Simulation summary

r²SCAN predicts that the (100) antiperovskite Sc3InN surface has an E_surf of 1.4 J m⁻². GGA-PBEsol predicts that a (110)-oriented surface of tetragonal YZr2N3 (yttrium zirconium nitride) (I4/mmm, No. 139) has a workfunction of 2.1 eV. r²SCAN gives monoclinic Ba2ZnO3 (barium zinc oxide) (C2/c, No. 15) (species: CO2) an energy released on CO2 uptake of 2.68 eV per molecule and a gravimetric CO2 uptake in the first step of 11.3 %. RPBE gives orthorhombic InAlBiAs (indium aluminum bismuth arsenide) (I2_12_12_1, No. 24) an E_ads(N) from RPBE of 0.90 eV. r²SCAN predicts that a neutral missing copper atom in orthorhombic BaCuScS3 (barium copper scandium sulfide) (Cmcm, No. 63) (Cu-rich conditions) has a formation energy E_f of 0.9 eV. r²SCAN predicts that a (100)-oriented surface of tetragonal Tm2SnTe (thulium tin telluride) (I4_1/amd, No. 141) has a workfunction of 4.0 eV. r²SCAN gives hexagonal Y-Rh-Au compound Y3Rh2Au3 (P-62m, No. 189) a modulus of rigidity of 37 GPa and a modulus of elasticity of 100 GPa. G0W0@r2SCAN (with r2SCAN's spin-orbit coupling added) predicts that orthorhombic ScSbS3 (Pnma, No. 62) has a smallest vertical gap minus band gap by single-shot GW including spin-orbit effects of 0.10 eV. r²SCAN gives Ca2CuAg (Amm2) a K_0 of 39 GPa. HSE06 predicts that monoclinic Tl4As2S5 (Cm, No. 8) has a computed bandgap energy of 1.5 eV. r²SCAN gives the (11-1) surface of NbRh (P2/m) an E_surf of 2.4 J m⁻². HSE06 predicts that rhombohedral MgZr(BO3)2 (R-3, No. 148) has a computed bandgap energy of 6.1 eV. an optimally tuned hybrid with spin-orbit coupling predicts that orthorhombic CsYF4 (cesium yttrium fluoride) (Cmcm, No. 63) has a computed bandgap energy of 11.4 eV. r²SCAN predicts that triclinic Mg4ZrN4 (magnesium zirconium nitride) (P-1, No. 2) has a volume per atom of 13 Å³ per atom. HSE06 predicts that cubic Y-Ni-Ru-Bi compound Y8Ni8RuBi7 (F-43m, No. 216) has a computed bandgap energy of 0.5 eV. r²SCAN predicts that monoclinic Mg4ZnO5 (magnesium zinc oxide) (C2/m, No. 12) has a volume per atom of 9 Å³ per atom. r²SCAN predicts that triclinic Mg-Cd-In compound Mg2Cd3In6 (P-1, No. 2) has a magnetization M of 0.0 μB/atom. HSE06 gives orthorhombic Yb3B5O12 (Pmna, No. 53) a formation energy of -2.9 eV/atom. r2SCAN+rVV10 predicts that rhombohedral Ge3As2Te6 (R-3m, No. 166) has an equilibrium crystal shape (ECS) elongation of 1, a flatness of the Wulff construction of 1.9, a Wulff area fraction of the main facet family of 49 %, a weighted surface energy γ̄ (Wulff shape) of 0.27 J m⁻², an energy of formation of a 5 nm nanocrystal of 0.057 eV/atom and a Wulff shape sphericity Ψ of 0.84. r²SCAN gives the (11-20) 2H-silicon surface an E_surf of 1.4 J m⁻². When Si (Fd-3m) is measured, the surface energy is 1.23 J/m² ({111} implied). r²SCAN predicts that trigonal Ca5Ta4O15 (calcium tantalum oxide) (P-3c1, No. 165) has a K_0 of 157 GPa. r2SCAN+rVV10 predicts that a (001)-oriented surface of tetragonal KFeP (potassium iron phosphide) (P4/nmm, No. 129) has an E_surf of 0.2 J m⁻². HSE06 predicts that monoclinic KBi(CO3)2 (C2/c, No. 15) has a computed minimum vertical gap between the valence and conduction bands of 5.96 eV, a computed band gap with SOC of 4.81 eV, a mass density of 4.27 g/cm³ and a decomposition energy ΔE_d (compound minus competing phases) of -17 meV per atom. r²SCAN gives a (001)-oriented surface of tetragonal Mn7AuN2 (manganese gold nitride) (P4/mmm, No. 123) (slab: large) a meta-GGA (r2SCAN) adsorption energy for *H of -0.20 eV, a meta-GGA (r2SCAN) adsorption energy for *N of -1.17 eV and a difference in adsorption energies (H minus N) at the r²SCAN level of 0.97 eV. r²SCAN predicts that Na7Sr8CaMn8H48 (F222) has a mass density of 2.86 g/cm³, a decomposition energy ΔE_d (compound minus competing phases) of -1 meV per atom and an energy of cohesion of 2.62 eV/atom. HSE06, as a correction to r2SCAN+rVV10 gives the (010) surface of Te2SO7 (Pmn21) an ionization energy (HSE06) of 9.18 eV and a hybrid-functional (HSE06) electron affinity at the most stable facet of 4.16 eV. r2SCAN+rVV10 predicts that In4GeBi4 (I4/m) has a mass density of 9.07 g/cm³, a decomposition energy ΔE_d (compound minus competing phases) of 180 meV per atom, an energy of cohesion of 2.61 eV/atom and a total density of states (TDOS) at E_F of 0.53 per eV per atom. r²SCAN predicts that a (201)-oriented surface of tetragonal Nb3B2 (niobium boride) (P4/mbm, No. 127) (remark: on (201), next to B and Nb) has a dissociation barrier of adsorbed N2 (r2SCAN) of 0.60 eV, a final-state energy for N2 dissociation onto adjacent sites (r2SCAN) of -3.00 eV and a transition-state energy E_TS for dissociative adsorption of N2 (r²SCAN) of -0.804 eV. r²SCAN predicts that the (081) orthorhombic Mg-Zn compound Mg5Zn6 surface (Cmmm, No. 65) has a workfunction of 3.8 eV. r²SCAN gives triclinic Cs12Pb11CrBr24Cl12 (P-1, No. 2) (remark: the magnetic order is undecided) a magnetization M of 0.1 μB/atom. r2SCAN+rVV10 predicts that CuNbO3 (C2/m) has a volume per atom of 13 Å³ per atom. When it is measured, the volume is 13.54 Å³/atom (diffraction). r²SCAN gives tetragonal HfZr2N4 (hafnium zirconium nitride) (I-42d, No. 122) a modulus of rigidity of 113 GPa and a modulus of elasticity of 285 GPa.